Benchmark for K5SnSb3 (P21/c)

Volume: lab: 37.59 Å³/atom (diffraction) | calculated: r2SCAN+rVV10 37.61 Å³/atom